Simulation summary

HSE06+BSE run on potassium sodium thallium bromide KNa2TlBr4 (P2/m) finished: refractive index at 589 nm including excitonic effects = 2.102
HSE06 hybrid DFT run on ZrTi2Ag3Zn3In3 (Cmm2) finished: mean density of states in a window of roughly ±0.4 eV centred on EF = 0.404 states/eV per atom, enthalpy of mixing ΔH_mix from the P4mm end members TiAgZnIn and ZrAgZnIn = 2.904 meV per atom
DD-r2SCANH run on wurtzite ZnS (P63mc), at 6 GPa finished: theoretical bandgap = 4.2 eV; vs expt.: ZnS (2H, P63mc) at ambient pressure: band gap = 3.91 eV (2 K, gap at Gamma)
HSE06 hybrid DFT run on hafnium tantalum carbide HfTa3C4 (Cmmm) finished: softest optical mode frequency at q = 0 (negative if unstable) = 89.15 cm-1
MACE-MPA-0 (machine-learned potential) run on ordered Mg0.5Cd0.5Se (P-4m2), -2.4% biaxial strain in the (001) plane finished: average volume per atom = 28 Å^3/atom
AM05 run on Co (Pm-3n) finished: mean density of states in a window of roughly ±0.2 eV centred on EF = 1.196 states/eV per atom, DOS spin polarization near EF = -76.95 %, maximum spin magnetic moment on a single atom = 1.789 μB; vs expt.: Co (phase not stated): ordered moment = 1.71 μB (for Co, spin moment, 3d plus 4s, neutron diffraction)
HSE06 hybrid DFT run on Ta-Mn compound Ta3Mn2 (R-3m) (remark: without LO-TO splitting) finished: maximum zone-center phonon frequency (no LO-TO splitting) = 290 cm-1
r2SCAN+SOC run on Ir-Co compound IrCo7 (Fm-3m) finished: mean density of states in a window of roughly ±0.2 eV centred on EF = 0.731 states/eV per atom, maximum spin magnetic moment on a single atom = 1.958 μB, largest single-atom μ_orb (magnitude) = 0.104 μB
HSE06 hybrid DFT run on Ga4NAs2Sb (I-42m), at 0.5 GPa finished: change in cell volume = -0.581 %
LAK run on Ru-Pt-Li compound RuPt2Li (P4/mmm) finished: average volume per atom = 15 Å^3/atom
MS-B86bl run on Y-Sc-In-Al compound YScInAl (P4mm) finished: ΔHf = -0.5 eV atom⁻¹
r2SCAN+SOC run on PbRuTeO6 (P312) finished: magnetic moment = 0.2 μB/atom
HSE06 hybrid DFT run on Cs2SrZn2Se3S (Cm) finished: theoretical bandgap = 2.8 eV
DD-PBE0 run on cubic BaF2 (Fm-3m), -0.8% biaxial strain in the (110) plane finished: theoretical minimum direct band gap = 11.52 eV; vs expt.: unstrained BaF2 (Fm-3m): smallest direct gap = 11.0 eV (far-UV reflectance)
DFT (PBEsol) run on CaCo2SiGa (I4mm) (remark: without LO-TO splitting) finished: maximum zone-center phonon frequency (no LO-TO splitting) = 416 cm-1
HSE06 hybrid DFT run on copper aluminum selenide CuAlSe2 (P42/m), +0.75% biaxial strain in the (001) plane finished: theoretical minimum direct band gap = 4.083 eV, E(ε) − E(0) = 0.120 meV per atom, mean in-plane stress σ∥ (positive = tensile) = 0.088 GPa; vs expt.: unstrained CuAlSe2 (chalcopyrite, I-42d): band gap = 2.67 eV (298 K)
HSE06 hybrid DFT run on zinc gallium bismuth oxide Zn2GaBiO6 (R3) finished: average volume per atom = 11 Å^3/atom
rVV10+SOC run on manganese gallium sulfide MnGa2S4 (P-3m1) (remark: not the ground state) finished: mean density of states in a window of roughly ±0.2 eV centred on EF = 0.180 states/eV per atom, maximum spin magnetic moment on a single atom = 4.227 μB, largest single-atom μ_orb (magnitude) = 0.004 μB
r2SCAN meta-GGA run on Cu-Au compound CuAu (P6/mmm) finished: mean density of states in a window of roughly ±0.2 eV centred on EF = 0.308 states/eV per atom
HSE06 hybrid DFT run on LaAlBr6 (Fm-3m) finished: average volume per atom = 40 Å^3/atom
WC run on ordered In0.75Ga0.25P (P-4m2) (remark: doubtful: it includes the strain energy of another functional's geometry) finished: ΔHf = -0.2 eV atom⁻¹
r2SCAN+D3(BJ) run on Sn2SiS2Se4 (P3m1), on the lattice of Sn2GeS2Se4 (remark: without LO-TO splitting) finished: maximum zone-center phonon frequency (no LO-TO splitting) = 441 cm-1
EV93 run on RbH2I (Pmmn) finished: reciprocal of the direction-averaged inverse hole effective mass = 1.678 m0
HSE06 hybrid DFT run on NaGeP (R3m) finished: theoretical minimum direct band gap = 2.173 eV